Simulation summary

When SrSn in Cmcm is calculated with r2SCAN meta-GGA, the mean atomic volume is 34.9 Å^3/atom. Experimentally, it has a volume of 33.92 Å³/atom (diffraction). We ran r2SCAN+rVV10 on BaSrP₂O₇ in Cmc2₁ and found that its mean atomic volume is 14.5 Å^3/atom. When Rb₄SiO₄ (rubidium orthosilicate) in I4̄ is calculated with r2SCAN meta-GGA, the mean atomic volume is 20.8 Å^3/atom. When MgZrTeO₆ in P312 is calculated with r2SCAN meta-GGA, the mean atomic volume is 12.1 Å^3/atom. We ran r2SCAN meta-GGA on Zr₃Mn₃AlAs₂ in P6̄2m and found that its mean atomic volume is 17.0 Å^3/atom. We ran GGA-PBE on RbIrGe in P4/nmm and found that its mean atomic volume is 32.9 Å^3/atom. When Nb₃Os₂CuSn₃ in P6̄2m is calculated with r2SCAN meta-GGA, the mean atomic volume is 17.3 Å^3/atom. We ran r2SCAN meta-GGA on Ra2LaTaO6 in C2/m and found that its mean atomic volume is 16.8 Å^3/atom. We ran r2SCAN meta-GGA on CsMoTeO6 in C2 and found that its mean atomic volume is 16.3 Å^3/atom. We ran r2SCAN meta-GGA on CaCo2Al4Si3 in P-3m1 and found that its mean atomic volume is 16.6 Å^3/atom. We ran r2SCAN meta-GGA on LuSF in R3̄m and found that its mean atomic volume is 18.3 Å^3/atom. Experiment gives it a volume of 18.72 Å³/atom (diffraction). We ran r2SCAN meta-GGA on UPt₅ in F4̄3m and found that its mean atomic volume is 17.3 Å^3/atom.